First-principles data

With EAM (force field), we obtain for tetragonal TaWCo6 (P4/mmm) a cell volume per atom of 12.3 A^3/atom.
With DFT (PBEsol), we obtain for 4H-SiC (at 10 GPa) a cell volume per atom of 9.9 A^3/atom. Measurements on SiC (51-layer polytype, R3m) at ambient pressure find a volume of 10.34 Å³/atom (diffraction).